Sn4CaSe3S2 in Cm by r2SCAN (remark: doubtful) => mean electronic relative permittivity 19.37, long-wavelength refractive index (mean over directions) 4.401
BiP3O4F4 in P1 by HSE06+D3(BJ) => volume 16 Å³ per atom
CoIrYSi2 in I-4m2 by LAK => formation energy -0.9 eV per atom
HfSiC2 in P3m1 by PET-OMAD-S+D3(BJ) (machine-learned potential) => volume 13 Å³ per atom
Sn3InAg4Sb4 in Pm by HSE06 => density of states within about 0.4 eV of the Fermi level 0.317 states/eV per atom
TiN in P63/mmc by MS-B86bl => density of states within about 0.2 eV of the Fermi level 0.494 states/eV per atom, mean Fermi velocity 4.844 10⁵ m/s, energy relative to the rocksalt structure 135.4 meV/atom
Sr2YAuO6 in Fm-3m by PBEsol => shear modulus (Hill average) 62.08 GPa, Young's modulus (Hill average) 163.1 GPa, elastic constant C11 321.6 GPa, elastic constant C12 58.03 GPa, elastic constant C44 35.49 GPa
Ag2Cu2BiSb in P-4m2 by MACE-MPA-0 (machine-learned potential) => volume 21 Å³ per atom
PtZrHfTe4S2 in Cm by rVV10 => volume 28 Å³ per atom
NaICl2 in P63/mmc by r²SCAN+D3(BJ) => volume 31 Å³ per atom
CdAgI3 in C2/m by PBEsol+D3(BJ) => volume 32 Å³ per atom
1T-TaSe2 by LDA => volume 20 Å³ per atom [measured: TaSe2 (P63/mmc): volume 21.67 Å³/atom (diffraction)]